We ran MACE-MPA-0 (machine-learned potential) on Al5Y4Zn in No. 38 (+1% axial strain in the [100] direction) and found that its energy relative to the unstrained cell is 0.803 meV/atom and its uniaxial stress, positive in tension is 1.170 GPa.

When Ba3SSe2 in No. 164 ((11-20) biaxial strain, ε = +1%) is calculated with PBEsol0, the computed band gap is 3.43 eV.

We ran r²SCAN on Zn6SSeTe4 in Cm and found that its elastic Debye temperature is 197.5 K.

We ran HSE06 on Au2InPd in No. 139 and found that its lowest optical phonon at the zone centre (negative if imaginary) is 52.87 cm⁻¹.

When C4H8Cl2N8Zn in No. 14 is calculated with rVV10, the mean electron mass is 2.68 m_e.

When Nb4WCr3N4 in Amm2 (-0.5% uniaxial strain along [100]) is calculated with MACE-MPA-0 (machine-learned potential), the volume is 11.6 Å³/atom.

We ran PBEsol on CHf2N3Zr2 in No. 156 ((0001) biaxial strain, ε = +1.5%) and found that its density of states within about 0.2 eV of the Fermi level is 0.255 states/eV per atom, its energy relative to the unstrained cell is 9.532 meV/atom and its mean in-plane stress, positive in tension is 8.684 GPa.

We ran r²SCAN on Pd6ScTi in No. 123 ((001) biaxial strain, ε = -2%) (remark: doubtful) and found that its density of states within about 0.2 eV of the Fermi level is 0.394 states/eV per atom.

We ran PBEsol on F6InK3 in No. 87 and found that its volume is 17.8 Å³/atom. In the lab, F6InK3 (Fd-3) shows a volume of 17.36 Å³/atom (diffraction).

We ran PBEsol on Ru3V5 in No. 123 and found that its volume is 13.0 Å³/atom.

When Ge3La2Pt2Si in No. 38 (+3% axial strain in the [001] direction) is calculated with PBEsol, the volume is 20.4 Å³/atom.

When AlAs3Ga3Sb in No. 156 is calculated with BLYP, the volume is 27.0 Å³/atom.

When Mn6FeGaO2 in Fm-3m is calculated with BLYP, the computed band gap is 0.00 eV.

We ran PBEsol on Ba2HfSSeTe2 in No. 71 ((010) biaxial strain, ε = +0.8%) and found that its volume is 31.9 Å³/atom.

When Sr2CuO3 in Immm is calculated with PBEsol, the volume is 14.3 Å³/atom. In experiments on it, the volume is 14.54 Å³/atom (diffraction).

We ran SevenNet-0 (machine-learned potential) on Pb2S3Sn2Te in No. 8 and found that its energy of formation is -0.44 eV/atom.

When BiCa2O6Sc in No. 225 is calculated with WC, the computed smallest direct gap is 2.564 eV.

When CaO3P in No. 148 is calculated with r2SCAN+D3(BJ), the hole mass (harmonic mean over directions) is 0.954 m_e and the median energy of the optical transitions is 7.844 eV.

We ran PBEsol+DMFT on Fe4ZnGa3 in R-3m (-2.4% uniaxial strain along [1-100]) and found that its computed band gap is 0.00 eV.

We ran HSE06+D3 on Bi2CdS4 in No. 166 (uniaxial strain ∥ [1-100]: +1.5%, transverse dimensions constant) and found that its mean electron mass is 0.25 m_e.

When Mo3Ni2O8 in No. 186 is calculated with PBEsol+DMFT (remark: doubtful: a label or description may not fit the structure that was computed), the largest lasting moment of a d shell in the paramagnet is 1.871 μB and the largest instantaneous moment of a d shell is 1.921 μB.

When S2Se2Sn7Te3 in No. 12 (-1.5% axial strain in the [100] direction) is calculated with PET-OMAD-S (machine-learned potential), the energy relative to the unstrained cell is 1.436 meV/atom and the uniaxial stress, positive in tension is -1.084 GPa.

We ran HSE06 on Cs2MgPb in No. 63 and found that its volume is 49.6 Å³/atom.

We ran r²SCAN on LaLu5Ru4Ni2 in I4/mmm and found that its energy of formation is -0.41 eV/atom.

We ran r²SCAN on Ca2O6ScTa in No. 123 (remark: doubtful) and found that its mean electron mass is 0.45 m_e.

We ran r2SCAN+D3(BJ) on Hf2ZrSe4Te2 in P-3m1 (+1% biaxial strain in the (0001) plane) and found that its lattice constant a is 3.868 Å, its lattice constant c is 19.09 Å, its density is 6.843 g/cm³, its mean distance to the nearest neighbour is 2.727 Å, its shortest distance from Se to its first shell of neighbours is 2.663 Å and its longest distance from Se to its first shell of neighbours is 2.708 Å.

When A15 AuNb3 (+0.75% axial strain in the [001] direction) is calculated with r²SCAN, the density is 11.10 g/cm³, the mean distance to the nearest neighbour is 2.681 Å, the shortest distance from Au to its first shell of neighbours is 2.911 Å, the longest distance from Au to its first shell of neighbours is 2.929 Å and the mean transverse strain is -0.183 %.

When Ce2Ir3PdSi4 in No. 115 (at 2.5 gigapascals) is calculated with r²SCAN (remark: doubtful: the average over energy may be far from the value at the Fermi level itself, and can even change the other way), the density of states within about 0.2 eV of the Fermi level is 0.777 states/eV per atom.

When Cu2O4Sc in No. 88 is calculated with PBEsol+DMFT, the computed band gap is 0.00 eV.

When BaCaHN in No. 186 is calculated with HLE17, the onset of strong absorption (10 per μm) is 2.661 eV, the reflectance at 589 nm is 20.18 %, the refractive index at 589 nm is 2.631, the extinction coefficient at 589 nm is 0.000, the refractive index at 193 nm is 1.684 and the extinction coefficient at 193 nm is 1.312.

We ran DD-r2SCANH on C4H6O2S2 in No. 2 (at 1.5 gigapascals) and found that its computed band gap is 5.20 eV.

When Al8As3Sb5 in No. 160 is calculated with PBEsol, the mean electron mass is 0.10 m_e.